DFT results

GW (G0W0@LDA) gives trigonal WMoSSe$_3$ in P3m1 (+4.5% shear, axes [1$\bar{1}$00] and [11$\bar{2}$0]) (remark: doubtful) a calculated band gap of 0.9 eV.

GGA-PBEsol predicts that calcite-type iron carbonate (+2.25% shear, axes [1$\bar{1}$00] and [0001]) has a density of states within about 0.2 eV of the Fermi level of 0.897 states/eV per atom, a spin polarisation near the Fermi level of -100 %, a largest spin moment on one atom of 3.587 μB, an energy relative to the unstrained cell of 0.674 meV/atom and a shear stress of 1.035 GPa. As measured, unstrained FeCO3 (calcite type, R-3c) has an ordered moment of 5 μB (for Fe, neutron diffraction).

GGA-PBEsol gives hexagonal SrGaSn in P6$_3$/mmc a lattice constant a of 4.560 Å, a lattice constant c of 18.30 Å, a density of 5.565 g/cm³ and a mean distance to the nearest neighbour of 2.919 Å. In the lab, SrGaSn (P63/mmc) shows a = 4.552, c = 18.664 Å (diffraction).

GGA-PBEsol gives orthorhombic InGa$_2$P$_2$As in Imm2 (uniaxially strained by +1.2% along [100]) an energy relative to the unstrained cell of 1.026 meV/atom and a uniaxial stress, positive in tension of 1.271 GPa.

PET-MAD-S 1.6 (machine-learned potential) gives alpha-Al2O3 in R-3c (at 10 GPa) a lowest optical phonon at the zone centre (negative if imaginary) of 326.2 cm⁻¹.

GGA-PBEsol gives wurtzite gallium phosphide in P6$_3$mc (uniaxially strained by -0.8% along [0001]) a lattice constant a of 3.836 Å, a lattice constant c of 6.265 Å, a density of 4.189 g/cm³, a mean distance to the nearest neighbour of 2.349 Å, a shortest distance from P to its first shell of neighbours of 2.349 Å and a longest distance from P to its first shell of neighbours of 2.350 Å. Measurements on GaP (P63mc) find a = 3.842, c = 6.335 Å (nanostructure, synchrotron X-ray diffraction). Measurements on unstrained GaP (cubic -43m, F-43m) find a density of 4130 kg/m³.

GGA-PBEsol gives triclinic RbKAs$_2$F$_{12}$ in P$\bar{1}$ ((001) plane strained biaxially by -1.6%) a lattice constant a of 4.920 Å, a lattice constant b of 4.923 Å, a lattice constant c of 10.10 Å, a density of 3.517 g/cm³, a mean distance to the nearest neighbour of 1.898 Å and a shortest distance from As to its first shell of neighbours of 1.749 Å.

r²SCAN gives gamma-molybdenum monocarbide in P$\bar{6}$m2 a volume of 10 Å³/atom.

GGA-PBE gives orthorhombic PbSi$_3$C$_3$Sn in Pmm2 a density of 6.056 g/cm³, a mean distance to the nearest neighbour of 2.098 Å, a lattice constant a of 3.166 Å, a lattice constant b of 7.763 Å, a lattice constant c of 4.978 Å and a mean distance from the Pb site to its 4 nearest neighbours of 2.824 Å.

GGA-PBEsol predicts that Ti2ZrN3 in I4/mmm (on the lattice of Hf2ZrN3) has a calculated band gap of 0.0 eV.

EAM (force field) gives hexagonal CoCu in P$\bar{6}$m2 (remark: without LO-TO splitting) a highest zone-center phonon of 294 cm-1.

SevenNet-0 (machine-learned potential) predicts that Co2Br3I in P-6m2 has a volume of 28 Å³/atom.

PBE+D3(BJ) gives orthorhombic antimony trioxide in Pccn a lattice constant a of 4.859 Å, a lattice constant b of 12.44 Å, a lattice constant c of 5.445 Å, a density of 5.881 g/cm³ and a mean distance to the nearest neighbour of 2.030 Å. Measurements on Sb2O3 (Pccn) find a = 4.917, b = 12.478, c = 5.414 Å (valentinite (orthorhombic), 300 K, powder XRD full-profile refinement, on the paper's own axes) and a density of 5.76 g/cm³ (valentinite, 298 K).

PET-OMat-S (machine-learned potential) predicts that TaNbP2 in P-6m2 (+1.5% biaxial strain in the (0001) plane) has a volume of 16 Å³/atom.

rev-vdW-DF2 predicts that rhombohedral ordered Si$_{3.5}$Ge$_{0.5}$C$_3$ in R3m (at 1.5 GPa) has a calculated band gap of 0.0 eV.

GGA-PBE predicts that monoclinic MoMnN in C2/c has a density of states within about 0.4 eV of the Fermi level of 0.840 states/eV per atom, a spin polarisation near the Fermi level of -3.17 %, a largest spin moment on one atom of 1.070 μB and an energy relative to the I-4m2 order of 11.59 meV/atom.

GGA-PBEsol gives β-cesium chloride (remark: without LO-TO splitting) a highest zone-center phonon of 98 cm-1. Measurements on CsCl (Pm-3m) find a highest zone-centre phonon of 101 cm⁻¹ (film, far-infrared transmission).

PBE+D3(BJ) predicts that ordered W<sub>0.5</sub>Mo<sub>0.5</sub>PI in #187 (at 4 GPa) has a lattice constant a of 3.275 Å, a lattice constant c of 12.02 Å, a density of 8.858 g/cm³, a mean distance to the nearest neighbour of 2.595 Å, a shortest distance from Mo to its first shell of neighbours of 2.415 Å and a longest distance from Mo to its first shell of neighbours of 2.415 Å.

PBEsol+D3 gives trigonal Ga$_3$P$_2$Sb in P3m1 a density of states within about 0.2 eV of the Fermi level of 0.031 states/eV per atom.

GGA-PBE gives rhombohedral ScGaO$_3$ in R3c a lattice constant a of 5.216 Å, a lattice constant c of 13.93 Å, a density of 4.936 g/cm³, a mean distance to the nearest neighbour of 1.975 Å, a shortest distance from Sc to its first shell of neighbours of 2.076 Å and a longest distance from Sc to its first shell of neighbours of 2.179 Å.

SevenNet-l3i5 (machine-learned potential) gives rhombohedral ordered Zr$_{0.8}$Hf$_{0.2}$N in R$\bar{3}$m an elastic constant C44 of 146.3 GPa, a Poisson's ratio (Hill average) of 0.285, a longitudinal speed of sound in a polycrystal of 6.986 km/s, a transverse speed of sound in a polycrystal of 3.830 km/s and an elastic Debye temperature of 552.8 K.

LDA gives hexagonal GaBN$_2$ in P$\bar{6}$m2 an elastic constant C13 of 14.12 GPa, an elastic constant C33 of 30.55 GPa, an elastic constant C44 of 14.61 GPa and a Poisson's ratio (Hill average) of 0.356.

GGA-PBE predicts that Pb2NbRuO6 in P4/mmm has a formation energy of -1.5 eV/atom.

SevenNet-0 (machine-learned potential) gives orthorhombic MgHfTiO$_5$ in Amm2 a formation energy of -3.2 eV/atom.

PBE+D3(BJ) predicts that chalcopyrite zinc silicon arsenide has a calculated band gap of 1.2 eV. When it is measured, the band gap is 1.74 eV (experimental pseudodirect gap quoted from Landolt-Börnstein).

GGA-PBE predicts that cubic Nb$_3$Sb in Pm$\bar{3}$n (remark: doubtful) has a density of states within about 0.2 eV of the Fermi level of 0.490 states/eV per atom.

PET-OMat-S (machine-learned potential) gives trigonal PtNiTe$_2$ in P$\bar{3}$m1 (uniaxially strained by -0.75% along [1$\bar{1}$00]) an energy relative to the unstrained cell of 0.232 meV/atom and a uniaxial stress, positive in tension of -0.524 GPa.

GGA-PBE predicts that chalcopyrite beryllium silicon nitride in I$\bar{4}$2d (uniaxially strained by +1.2% along [001]) has a lattice constant a of 4.060 Å, a lattice constant c of 8.265 Å, a density of 3.175 g/cm³, a mean distance to the nearest neighbour of 1.763 Å, a shortest distance from Be to its first shell of neighbours of 1.780 Å and a longest distance from Be to its first shell of neighbours of 1.780 Å. As measured, unstrained BeSiN2 (wurtzite, P63mc) has a density of 3.12 g/cm³ (pycnometric).

GGA-PBE gives tetragonal Fe$_3$Co$_3$Ga$_2$C in P4mm (at 4.5 GPa) a lattice constant a of 3.721 Å, a lattice constant c of 7.093 Å, a density of 8.382 g/cm³, a mean distance to the nearest neighbour of 2.161 Å, a shortest distance from Ga to its first shell of neighbours of 2.552 Å and a longest distance from Ga to its first shell of neighbours of 2.636 Å.

GGA-PBEsol predicts that trigonal HfRu$_2$N$_3$ in P$\bar{3}$m1 has a density of states within about 0.2 eV of the Fermi level of 0.609 states/eV per atom.

PBE+D3(BJ) predicts that 2H-WSe2 in P63/mmc (-1.5% uniaxial strain along [0001]) has an energy relative to the unstrained cell of 1.097 meV/atom and a uniaxial stress, positive in tension of -1.145 GPa.

GGA-PBEsol gives monoclinic ordered Ge$_{0.25}$Si$_{0.75}$O$_2$ in C2/m ((100) in-plane biaxial strain of +1.5%, no out-of-plane cell relaxation) a hole mass (harmonic mean over directions) of 1.270 m_e, an energy relative to the unstrained cell of 7.492 meV/atom and a mean in-plane stress, positive in tension of 10.08 GPa.